First-principles data

compound & symmetry & case & expt. & functional & remark & calculated lowest direct bandgap [eV] \\
\hline
CsLuTi2O6 & #38 & pressure: 1.5 GPa & - & AM05 & - & 2.912 \\
NaBaIn3P4 & #215 & - & - & HSEsol & doubtful: the step to a band edge, which was taken from another method's bands, may not hold here & 0.553 \\
Li5BiO & F-43m & at 8 GPa & - & r²SCAN+D4 & - & 1.185 \\
ZnSiN2 & #156 & - & - & PBE0@PBE & - & 2.769 \\
ordered InTe0.5Se0.25S0.25 & #156 & -0.5% axial strain in the [11-20] direction & - & PBE+D3(BJ) & doubtful: the gap is so narrow that the bands may be crossed or inverted & 0.147 \\
ordered YScAl0.5In1.5N4 & #3 & +0.75% axial strain in the [001] direction & - & B3LYP & - & 2.499 \\
zinc-blende Si0.5Ge0.5 & - & - & - & B3LYP & - & 2.649 \\
cubic HfO2 & - & - & HfO2 (monoclinic, P21/c): smallest direct gap 5.61 eV (powder, 300 K, diffuse reflectance) & HSE06 & - & 5.421 \\
Mg3SeTe2 & #156 & - & - & RPBE & - & 2.055 \\
ordered AlSe0.25S0.75 & #156 & at the lattice parameters of Ga4SeS3 & - & GW (G₀W₀@PBE) & - & 3.261 \\
KNa7B4O10 & P1 & - & - & HSE06@PBE & - & 5.389 \\
ordered Sn0.1Si0.4Ge0.5 & #82 & - & - & GFN1-xTB (tight binding) & - & 0.915 \\
Bi2InSbTe6 & - & 2D form, isotropic in-plane strain of +1.5% & - & HSE03 & - & 1.123 \\
GaAl2P2As & #44 & shear strain of +3% between the [001] and [100] directions & - & PBE0@PBE & - & 2.888 \\
ordered Hf0.5Zr0.25Ti0.25O2 & #111 & - & - & r²SCAN+rVV10 & - & 3.838 \\
Sb2SeTe2 & - & 2D form, isotropic in-plane strain of +2% & - & GLLB-SC & - & 1.396 \\
La3Ti2N3O4 & #119 & - & - & PBE0 & - & 2.979 \\
Na4LiF5 & I4/mmm & -1% biaxial strain in the (001) plane & - & r2SCAN & - & 7.464 \\
MgTaNbO6 & #102 & (001)-plane biaxial strain: +2.25% & - & HSE06@PBE & - & 4.335 \\
GeSi2O6 & #5 & -2% axial strain in the [100] direction & - & PBE0@PBE & - & 7.304 \\
beta-CuCl & - & +2% axial strain in the [1-100] direction & unstrained CuCl (sphalerite, F-43m): band gap 3.4 eV (4.2 K, direct) & HSE06 & - & 2.365 \\
PbZnO2 & #51 & at the lattice parameters of SnZnO2 & - & HSE06 & - & 1.621 \\
In2Al8P5Sb5 & Cm & +4.5% uniaxial strain along [010] & - & HSE06@PBE & - & 1.249 \\
Pb2SnSe2Te & #107 & -1.5% axial strain in the [100] direction & - & PBE0@PBE & - & 0.565 \\
TlPbI3 & Pm-3m & - & TlPbI3 (Cmcm): band gap 2.17 eV (single crystal, UV-vis-IR absorption spectroscopy) & PBEsol0 & - & 2.494 \\
Cd4Te3Se & P-43m & - & - & PBE0 & - & 2.072 \\
InGa2N3 & #44 & pressure: 1 GPa & - & PBE & - & 0.865 \\
MgZnO2 & R3m & - & MgZnO2 (alloy, P63mc): band gap 4.5 eV (film) & GW (G₀W₀@PBE) & - & 3.266 \\
ordered Sn0.5Si0.5O2 & #4 & - & - & r2SCAN & - & 3.631 \\
Li6NBr3 & Fm-3m & - & - & HSE06@PBE & - & 3.550 \\
ordered In0.25Ga0.5Al0.25As & #115 & uniaxial [100] strain of -3.6%, laterally clamped & - & HSE06@PBE & - & 1.172 \\
w-AlN & - & (10-10)-plane biaxial strain: +1% & unstrained AlN (wurtzite, P63mc): band gap 6.0 eV (300 K) & B3LYP & - & 5.909 \\